With r2SCAN meta-GGA, we obtain for TiTa$_{5}$ in P2/m, #10 a mean atomic volume of 17.9 Å³/atom. Calculations on zincblende silicon carbide (under biaxial strain of -0.5% in the (111) plane) with r2SCAN meta-GGA (remark: without LO-TO splitting) yield a maximum zone-center phonon frequency (no LO-TO splitting) of 809 cm^-1. Experimentally, unstrained SiC (3C (zinc blende), F-43m) has a highest zone-centre phonon of 797.5 cm⁻¹ (292 K, FTIR reflectance). With r2SCAN meta-GGA, we obtain for Nb$_{3}$In in Cmmm, #65 a density of states within about 0.2 eV of the Fermi energy of 0.924 states/eV per atom, a mean Fermi velocity ⟨v$_{F}$⟩ of 4.422 10⁵ m/s, a free-carrier plasma energy averaged over all directions of 5.758 eV and a mean ρ$_{0}$ × λ over crystal directions of 8.182 10⁻¹⁶ Ω m². Calculations on CuNi$_{4}$AlP in P4/mmm, #123 (at the lattice parameters of PdNi$_{4}$AlP) with HSE06 hybrid DFT yield a calculated band gap of 0.00 eV. With SCAN, we obtain for FrPdH2 in Cmcm (remark: doubtful: it includes the strain energy of another functional's geometry) a formation energy of -0.33 eV/atom. Calculations on YAgSn2S4 in P2/m with HSE06 hybrid DFT yield a calculated band gap of 1.11 eV. With GAM, we obtain for RbBe$_{4}$As$_{3}$ in P4/mmm, #123 an arithmetic mean of the Voigt and Reuss shear moduli of 27.95 GPa, an aggregate Young's modulus Y (VRH) of 69.19 GPa, a C$_{11}$ of 128.6 GPa, a C$_{12}$ of -2.02 GPa and a C$_{13}$ of 19.75 GPa. With r2SCAN meta-GGA, we obtain for Sc$_{2}$HfZnN in P4/mmm, #123 a ρλ along the c-axis of 15.04 10⁻¹⁶ Ω m². With DSH, we obtain for Y2B2O4SeS in Cm a calculated band gap of 4.63 eV. With DFT-LDA, we obtain for TiNbAl$_{2}$ in Fm$\bar{3}$m, #225 (remark: without LO-TO splitting) a maximum zone-center phonon frequency (no LO-TO splitting) of 312 cm^-1. Calculations on MgGa2TiO6 in R3 with r2SCAN meta-GGA (remark: without LO-TO splitting) yield a maximum zone-center phonon frequency (no LO-TO splitting) of 703 cm^-1. With DFT (PBEsol), we obtain for MgBe$_{4}$S$_{2}$Se$_{3}$ in Imm2, #44 a static k value of 8.2. Calculations on SnHf$_{2}$SiO$_{8}$ in Immm, #71 with HSE06+BSE yield an index of refraction n at a wavelength of 589 nm accounting for electron-hole attraction of 2.033. With r2SCAN meta-GGA, we obtain for GaN (gallium nitride) in Cmc2$_{1}$, #36 a cell parameter a of 3.189 Å, a b of 5.523 Å, a length of lattice vector c of 5.194 Å, a crystallographic density D$_{x}$ of 6.079 g/cm^3, a mean nearest-neighbour distance of 1.949 Å and a mean interatomic distance between gallium and its 4 nearest neighbouring atoms of 1.951 Å. As measured, GaN (P63mc) has a density of 6.1 g/cm³ (298 K). Calculations on Rb$_{3}$RhH$_{6}$ in Fm$\bar{3}$m, #225 (-0.8% uniaxial deformation along [110]) with r2SCAN meta-GGA yield a crystallographic density D$_{x}$ of 3.706 g/cm^3, a mean nearest-neighbour distance of 2.050 Å, a shortest bond length from H to its first coordination sphere of 1.664 Å, a longest H–X distance (X = first-shell neighbor) of 1.665 Å and a mean transverse normal strain of 0.214 %. Calculations on Zr$_{2}$CO in Pmma, #51 (at the lattice parameters of Zr$_{2}$CN) with r2SCAN meta-GGA yield a density of states within about 0.2 eV of the Fermi energy of 0.246 states/eV per atom. Calculations on GaAl$_{2}$BP$_{4}$ in Amm2, #38 with WC yield a calculated minimum vertical band gap of 0.787 eV. Calculations on CaZrIr$_{2}$ in P4/mmm, #123 (under biaxial strain of -4.5% in the (001) plane) with optB86b-vdW yield a mean atomic volume of 17.8 Å³/atom. Calculations on Na$_{4}$AgI$_{5}$ in Immm, #71 with HSE06 hybrid DFT yield a formation energy of -1.25 eV/atom. With DFT (PBEsol), we obtain for Ir$_{4}$Fe in R$\bar{3}$m, #166 a net magnetization of 0.48 μ_B/atom. With DD-RSH-CAM, we obtain for ordered Mg$_{0.5}$Hg$_{0.5}$S in R$\bar{3}$m, #166 (under biaxial strain of -0.5% in the (0001) plane) a calculated band gap of 2.93 eV. With r²SCAN+D3(BJ)-ATM, we obtain for TiBrCl2 in P1 a net magnetization of 0.25 μ_B/atom. With r2SCAN meta-GGA, we obtain for Y2Rh3Ge in R-3m a room-temperature resistivity of 27.1 uOhm cm. Calculations on Ca$_{3}$GaN$_{3}$ in P4/mmm, #123 with PET-MAD-S 1.6 (machine-learned potential) yield a B$_{0}$ of 77 GPa.